DFT results

Sr$_3$GeO$_5$ (P-43m), substitutional bismuth on the germanium site, 1/4 substitution by HISS (remark: doubtful) => theoretical widest gap near the Fermi level 1.932 eV
Mg$_3$In$_2$Ge$_3$N$_8$ (P-4), substitutional zinc on the magnesium site (site 1 of 2), 1/6 substitution by PBEsol => theoretical widest gap near the Fermi level 1.306 eV, theoretical gap between filled and empty levels 1.306 eV
SrGeP$_2$ (I-42d) by HSE06 => theoretical widest gap near the Fermi level 1.354 eV, theoretical gap between filled and empty levels 1.354 eV
Ga$_5$Al$_3$As$_4$Sb$_4$ (Cm), substitutional bismuth on the antimony site (site 1 of 4), 1/8 substitution by HSE06 => theoretical widest gap near the Fermi level 0.576 eV, theoretical gap between filled and empty levels 0.576 eV
AgCu2SbS4 (I-42m), neutral Cu interstitial, 32-atom cell by HSE06 => theoretical widest gap near the Fermi level 0.583 eV, theoretical gap between filled and empty levels 0.000 eV
stannite Cu$_2$ZnGeTe$_4$, substitutional cobalt on the zinc site, 1/4 substitution by HSE06 => theoretical widest gap near the Fermi level 0.249 eV, theoretical gap between filled and empty levels 0.249 eV, net spin moment of the cell 3 μB, largest spin moment on one atom 2.454 μB
BaTiP$_2$S$_8$ (P-3), substitutional germanium on the phosphorus site, 1/6 substitution by HSE06 => theoretical widest gap near the Fermi level 1.595 eV, theoretical gap between filled and empty levels 0.000 eV
La$_3$YO$_6$ (P-6m2), substitutional fluorine on the oxygen site, 1/18 substitution by HSE06 => theoretical widest gap near the Fermi level 2.768 eV, theoretical gap between filled and empty levels 0.000 eV
Al$_8$PAs$_6$Sb (Pmm2) by PBEsol+D3(BJ) => theoretical widest gap near the Fermi level 0.884 eV, theoretical gap between filled and empty levels 0.884 eV
PZT 75/25 (Cm), substitutional sulfur on the oxygen site (site 2 of 7), dopant: S, 4.17% by HSE06 => theoretical widest gap near the Fermi level 3.046 eV, theoretical gap between filled and empty levels 3.046 eV
Ga$_6$Se$_5$S (P3m1) by HSE06+D3(BJ) => theoretical widest gap near the Fermi level 1.761 eV, theoretical gap between filled and empty levels 1.761 eV
Mg$_2$CdHgTe$_4$ (Amm2) by HSE06 => theoretical widest gap near the Fermi level 1.608 eV, theoretical gap between filled and empty levels 1.608 eV
CsF2 (I4/mmm) by HSE06 => theoretical widest gap near the Fermi level 3.660 eV, theoretical gap between filled and empty levels 3.660 eV
Cu$_2$HgBr$_3$I (Cm), neutral bromine-on-iodine antisite defect, 35-atom supercell by HSEsol => theoretical widest gap near the Fermi level 1.506 eV, theoretical gap between filled and empty levels 1.506 eV
wurtz-stannite Ag$_2$CdSiS$_4$, substitutional chlorine on the sulfur site (site 1 of 3), 1/16 substitution by PBEsol => theoretical widest gap near the Fermi level 0.886 eV, theoretical gap between filled and empty levels 0.000 eV; vs experimental value: undoped Ag2CdSiS4 (Pmn21): band gap = 2.56 eV (powder, diffuse reflectance)
Cd3ZnS4 (P-4m2), In substituting for Cd (site 2 of 2), 1 in 12 by HSE06 => theoretical widest gap near the Fermi level 1.994 eV, theoretical gap between filled and empty levels 0.000 eV
In2Al3Sb5 (Cm) by TASK => theoretical widest gap near the Fermi level 1.620 eV, theoretical gap between filled and empty levels 1.620 eV
LiScHf$_2$O$_6$ (R3), substitutional cobalt on the lithium site, 1/4 substitution by r2SCAN => theoretical widest gap near the Fermi level 2.418 eV, theoretical gap between filled and empty levels 1.508 eV
wurtz-stannite MgCu$_2$SiS$_4$ by OFR2 => theoretical widest gap near the Fermi level 1.792 eV, theoretical gap between filled and empty levels 1.792 eV; vs experimental value: band gap = 3.2 eV (powder, UV/Vis/NIR diffuse reflectance)
SrBi2O6 (P-31m), V substituting for Bi, 1 in 6 by HSE06 => theoretical widest gap near the Fermi level 2.767 eV, theoretical gap between filled and empty levels 2.767 eV; vs experimental value: undoped SrBi2O6 (P-31m): optical gap = 1.93 eV (diffuse reflectance)
Mo$_3$S$_2$SeTe$_3$ (Cm), substitutional iron on the molybdenum site (next to 1 S, 2 Se and 3 Te), 1/15 substitution by HSEsol (remark: doubtful) => theoretical widest gap near the Fermi level 0.490 eV, theoretical gap between filled and empty levels 0.490 eV
YCd$_2$SbO$_6$ (R3), neutral vacancy on the antimony sublattice, 40-atom supercell by HSE06 (remark: doubtful) => theoretical widest gap near the Fermi level 1.093 eV
RbHg$_2$InTe$_4$ (I222), neutral mercury-on-indium antisite defect, 32-atom supercell by HSE06 => theoretical widest gap near the Fermi level 1.438 eV, largest spin moment on one atom 0.149 μB
alpha-strontium carbodiimide (Pnma), substitutional lead on the strontium site, 1/8 substitution by HSE06 => theoretical widest gap near the Fermi level 4.114 eV, theoretical gap between filled and empty levels 4.114 eV